| crystal | space group | system | method | remark | result | experiment |
|---|---|---|---|---|---|---|
| iridium pernitride | #14 | - | HSEsol | - | calculated largest energy gap near the Fermi level 1.085 eV; calculated energy gap between occupied and unoccupied states 1.085 eV | - |
| MgSc3Fe2 | P4/mmm | (110) surface, 8.8 Å film | DFT-HSE06 | - | near-Fermi-level density of states (DOS, window half-width ≈ 0.2 eV) 0.495 states/eV per atom; spin polarization near the Fermi level 14.47 %; maximum local spin moment 3.070 μB | - |
| LaRuIn4 (001) surface | #51 | t_film = 7.4 Å | DFT-PBEsol | - | workfunction 3.51 eV | - |
| MgTiCu4In2 | #123 | point defect Hf_{Ti}, 1 out of 4 | AM05 | doubtful: it includes the strain energy of another functional's geometry | substitution energy -0.17 eV | - |
| W4MoS6Te4 | - | Br substituting for S (site 2 of 6) in a sheet, 1 in 18 | DFT-HSE06 | doubtful | ionization potential (IP) 3.92 eV | - |
| Cr3Pt5 | Cmmm | - | DFT-r2SCAN | - | polycrystalline longitudinal elastic wave velocity vl 4.456 km/s; polycrystalline transverse sound velocity 2.233 km/s; θD from elastic constants 303.6 K | - |
| EuMn2As2 | #164 | point defect v_{Eu}⁰, simulation box of 30 atoms | DFT-HSE06 | - | near-Fermi-level density of states (DOS, window half-width ≈ 0.4 eV) 0.445 states/eV per atom; spin polarization near the Fermi level -17.91 %; total magnetization of the cell 5.886 μB; maximum local spin moment 6.891 μB | - |
| LiSrCrF6 | #149 | point defect F_{i}⁰, simulation box of 27 atoms | SCAN+rVV10 | - | total magnetization of the cell 8 μB; maximum local spin moment 2.826 μB | - |
| Cr8Rh (101) surface | #139 | t_film = 8.1 Å | DFT-r2SCAN | - | near-Fermi-level density of states (DOS, window half-width ≈ 0.2 eV) 1.016 states/eV per atom | - |
| Cs3RbNa2As2 (11-20) surface | #156 | t_film = 10.8 Å | DFT-PBEsol | - | ionization potential (IP) 2.48 eV | - |
| scheelite-type lutetium orthovanadate (101) surface | #88 | t_film = 13.5 Å | DFT-PBEsol | - | calculated band gap 2.75 eV | bulk LuVO4 (I41/amd): band gap = 3.79 eV (normal-incidence reflectance maximum) |
| Ta2MoPd (110) surface | #123 | t_film = 11.4 Å | r2SCAN+SOC | - | γ_surf 2.37 J m-2 | - |